FeSiP3O11 (R-3c): calculated and measured properties

### Volume
| source | value | notes |
|---|---|---|
| lab | 12.10 Å³/atom | diffraction |
| r2SCAN+U | 12.27 Å³/atom | calculated |